Calculated properties

Task: estimate the r2SCAN result for rhombohedral WTlF7 (space group #146).
Answer: volume 16.8 Å^3/atom

Q: What does r2SCAN give for cubic SnCdMg (space group #216)?
A: The volume is 25.2 Å^3/atom.

Task: estimate the r2SCAN result for alpha-hafnium nitride bromide.
Answer: volume 22.0 Å^3/atom
When it is measured, the volume is 21.12 Å³/atom (diffraction).

Q: What does r2SCAN give for rhombohedral Ni7Ca3B2 (space group #166)?
A: The volume is 13.2 Å^3/atom.
Measurements on Ni7Ca3B2 (R-3m) find a volume of 13.71 Å³/atom (diffraction).

Q: What does r2SCAN give for RbOsO3 (space group R-3m)?
A: The volume is 14.4 Å^3/atom.

Q: What does r2SCAN give for rhombohedral iron monosulfide (FeS) (space group #155)?
A: The volume is 15.1 Å^3/atom.
As measured, FeS (P-62c) has a volume of 15.08 Å³/atom (294 K, diffraction).

Task: estimate the r2SCAN+rVV10 result for CsMnP (space group P4/nmm).
Answer: volume 26.3 Å^3/atom
Experiment gives it a volume of 26.67 Å³/atom (diffraction).

Q: What does r2SCAN give for Yb2NiH6 (space group I4/mmm)?
A: The volume is 9.1 Å^3/atom.

Q: What does r2SCAN give for tetragonal V4SiSb2 (space group #140) (non-spin-polarized)?
A: The volume is 16.1 Å^3/atom.

Task: estimate the r2SCAN result for orthorhombic Cs2Te3 (space group #36).
Answer: volume 47.0 Å^3/atom

Task: estimate the r2SCAN result for cubic PtNi3H (space group #221).
Answer: volume 9.8 Å^3/atom

Q: What does LDA give for cubic AlCo2Lu (space group #225)?
A: The volume is 13.3 Å^3/atom.

Q: What does PBE give for hexagonal Hg2Y (space group #191)?
A: The volume is 24.4 Å^3/atom.
When it is measured, the volume is 23.23 Å³/atom (diffraction).

Task: estimate the r2SCAN result for trigonal Bi2YLi3 (space group #164).
Answer: volume 22.7 Å^3/atom

Q: What does r2SCAN+U give for orthorhombic FeCa2O4 (space group #62)?
A: The volume is 14.5 Å^3/atom.

Q: What does r2SCAN give for orthorhombic Pt3Mg6Pr (space group #38)?
A: The volume is 21.1 Å^3/atom.